DFT (r2SCAN) run on SrZn2N2 (P-3m1, trigonal) finished: ΔH_f = -0.43 eV atom⁻¹
DFT (r2SCAN) run on FeAs2 (Pnnm, orthorhombic) finished: ΔH_f = -0.14 eV atom⁻¹ [expt.: formation enthalpy = -86 kJ/mol (powder, high-temperature calorimetry by Stolyarova)]
DFT (r2SCAN) run on HfTi2N4 (P2/c) finished: ΔH_f = -1.71 eV atom⁻¹
r2SCAN+rVV10 run on Mo2Te3 (P21/m, monoclinic) finished: ΔH_f = -0.11 eV atom⁻¹